DFT results

chromic chloride (CrCl3) (space group P6_3/mcm) (double counting: following, kelvin: 600) was studied in PBEsol+DMFT at 600 K, paramagnetic, where its gap of the paramagnet by DMFT equals 1.7 eV, its paramagnet's largest lasting local moment along one axis by DMFT equals 3.0 μB and its largest instantaneous local moment along one axis by DMFT equals 3.18 μB. In experiments on CrCl3 (monoclinic layered, C2/m), the optical gap is 3.1 eV (optical transmission). Within PBEsol+DMFT at 600 K, paramagnetic, spinel mercury thiochromite (double counting: following, kelvin: 600) is found to have a gap of the paramagnet by DMFT of 1.5 eV, a paramagnet's largest lasting local moment along one axis by DMFT of 3.1 μB and a largest instantaneous local moment along one axis by DMFT of 3.33 μB. In the lab, HgCr2S4 (Fd-3m) shows an optical gap of 1.4 eV (optical absorption edge). Within PBEsol+DMFT at 600 K, paramagnetic, BeMnSiO4 (space group Pc) (double counting: following, kelvin: 600) is found to have a gap of the paramagnet by DMFT of 5.5 eV, a paramagnet's largest lasting local moment along one axis by DMFT of 4.9 μB and a largest instantaneous local moment along one axis by DMFT of 4.88 μB. Cs2CrO3 (space group Cmcm) (double counting: following, kelvin: 600) was studied in PBEsol+DMFT at 600 K, paramagnetic, where its gap of the paramagnet by DMFT equals 0.6 eV, its paramagnet's largest lasting local moment along one axis by DMFT equals 1.8 μB and its largest instantaneous local moment along one axis by DMFT equals 2.19 μB.